Calculated properties

AgInNi (space group P3m1), cell parameters taken from NiCuIn / DFT-PBE / calculated band gap: 0.00 eV
GeMg2O6Sn (space group R3), -1% uniaxial deformation along [11-20] / r2SCAN+rVV10 / calculated band gap: 3.65 eV
tetragonal PbTiO3 (space group P4mm), +2.4% biaxial strain in the (100) plane / GW (G0W0@PBE) (remark: doubtful: the step to a band edge, which was taken from another method's bands, may not hold here) / calculated band gap: 3.65 eV
B2C2Cd3Si3 (space group P-6m2) / DFT-r2SCAN / calculated band gap: 0.00 eV
HfO6Pb2Sn (space group P4/mmm), under an applied pressure of 5 GPa / DFT-PBE / calculated band gap: 2.45 eV
CuInO2 (space group P4mm), under an applied pressure of 8 GPa / DFT-HSE06 / calculated band gap: 0.00 eV
rutile HfO2 / r2SCAN0 / calculated band gap: 6.77 eV; vs expt.: HfO2 (monoclinic, P21/c): band gap 6.0 eV (approximate)
CoIrW (space group Imma) / DFT-r2SCAN / calculated band gap: 0.00 eV
Ga3P2As (space group Imm2) / DFT-PBEsol / calculated band gap: 0.91 eV
B2 TiZn, initial structure: CsCl type / HSEsol / calculated band gap: 0.00 eV
Li2Se (space group Fm-3m), under an applied pressure of 4 GPa / GW (G0W0@PBE) / calculated band gap: 4.30 eV
MgO3Zn2 (space group P3m1), 17% unlike-species pairs, P3m1 ordering / HSE06@PBE / calculated band gap: 3.00 eV; vs expt.: MgO3Zn2 (alloy, P63mc): band gap 3.99 eV (film, optical transmission)
2H-CSi (space group P6_3mc) / GW (G0W0@PBE) / calculated band gap: 3.16 eV; vs expt.: band gap 3.3 eV (2H, indirect)
CdSb2 (space group Pna2_1) / PBE+D3(BJ) / calculated band gap: 0.56 eV
AgAl6Ni (space group P-6m2) / PW91 / calculated band gap: 0.00 eV
CoNi3Si4 (space group Pm), +3% uniaxial deformation along [010] / r2SCAN+rVV10 / calculated band gap: 0.00 eV
HfS4Zr (space group P-3m1) / HSEsol / calculated band gap: 1.42 eV
CrO6Se (space group P4cc), under an applied pressure of 2.5 GPa / DFT-PBEsol / calculated band gap: 0.27 eV
As3Ga4P (space group Fmm2) / PBE0@PBE / calculated band gap: 2.33 eV; vs expt.: As3Ga4P (alloy, F-43m): band gap 1.72 eV (film, photoluminescence)
2H delafossite AgAlO2, biaxially strained by +1.5% in the (0001) plane / GW (G0W0@PBEsol) / calculated band gap: 2.81 eV; vs expt.: unstrained AgAlO2 (β, cristobalite type): band gap 2.83 eV
CuAu-ordered Ga2PAs (space group P-4m2), +1% biaxial strain in the (100) plane / HSE06@PBE / calculated band gap: 1.38 eV; vs expt.: unstrained GaP0.5As0.5 (alloy, F-43m): band gap 2.05 eV
C2SiTi (space group P6_3mc), 50% unlike-species pairs, P3m1 ordering / DFT-PBEsol / calculated band gap: 1.13 eV
HfO4Zr (space group P2_1) / revPBE / calculated band gap: 3.62 eV
TiTaRuCo5 (space group Pmm2), +2% biaxial strain in the (100) plane / DFT-PBEsol (remark: doubtful: it relaxed to a cell whose proportions differ from the given one's by over 8%) / calculated band gap: 0.00 eV
Nb3Ru4Ti (space group Cmmm) / SCAN / calculated band gap: 0.00 eV
GaInS2 (space group R3m) / PBE+D3 / calculated band gap: 0.84 eV
CN2Nb2W (space group P3m1) / revTPSS / calculated band gap: 0.00 eV
lanarkite-type MoO5Pb2, +1% uniaxial deformation along [100] / optB88-vdW / calculated band gap: 2.75 eV; vs expt.: unstrained MoO5Pb2 (C2/m): band gap 4.25 eV (single crystal, optical absorption edge)
Cd5O6Zn (space group P-3m1), under an applied pressure of 10 GPa / DFT-r2SCAN / calculated band gap: 0.28 eV; vs expt.: Cd5O6Zn (alloy, Fm-3m): optical gap 2.88 eV (film, optical absorption)
Cd2SSe (space group P3m1) / PBE+D3+SOC / calculated band gap: 0.57 eV
Sc2AlN3 (space group C2/m) / DFT-PBEsol / calculated band gap: 0.20 eV
Si2Sb2O (space group I4/mmm), on the lattice of Si2As2O / PBE+D3 / calculated band gap: 0.00 eV